Calculated properties

Within rigid-ion Morse (force field), ScZnAlO4 (R3m, rhombohedral) is found to have a bulk modulus of 201 GPa.
Within PET-OMat-S (machine-learned potential), wurtzite ZnO (P63mc) is found to have a V/N of 12.4 Å3/atom. As measured, it has a volume of 11.90 Å³/atom (293 K, diffraction).
ordered Sc0.5Al0.5N (I41/amd, tetragonal) (at 12 GPa) was studied in PET-OMat-S (machine-learned potential), where its V/N equals 9.6 Å3/atom.
Be3ZnS2Se2 (R3m) was studied in DFT (PBEsol) (remark: without LO-TO splitting), where its top zone-centre optical mode equals 611 cm⁻¹.
Within DFT-LDA, ordered HgSi0.5Ge0.5Se (Pc, monoclinic) (remark: doubtful: it includes the strain energy of another functional's geometry) is found to have an enthalpy of formation of -0.04 eV atom⁻¹.
Within r2SCAN meta-GGA, OsP4 (C2221, orthorhombic) is found to have an enthalpy of formation of -0.43 eV atom⁻¹.
Within r2SCAN meta-GGA, HfTa3Si2 (Fmm2, orthorhombic) is found to have a ρ(300 K) of 34.1 μΩ-cm.
Within r2SCAN meta-GGA, Mg4Pt3AuGa2 (C2, monoclinic) (+3% biaxial strain in the (001) plane, other dimensions held) is found to have a DOS within ~0.2 eV of E_F of 0.301 states/eV per atom, an E_strained − E_unstrained of 23.24 meV/atom and an average in-plane stress (tensile positive) of 6.452 GPa.
RuPSe (P21/c, monoclinic) was studied in PET-MAD-S 1.6 (machine-learned potential) (remark: without LO-TO splitting), where its top zone-centre optical mode equals 374 cm⁻¹.
ordered Al0.5Ga0.5N (P4/mmm, tetragonal) was studied in WC, where its computed energy band gap equals 1.05 eV.
Within HSE06+D3(BJ), GeSiC2 (P-6m2) (+1% uniaxial strain along [11-20]) is found to have a V/N of 14.1 Å3/atom.
Within SevenNet-0 (machine-learned potential), CoNiCu (P4mm, tetragonal) is found to have a V/N of 11.3 Å3/atom.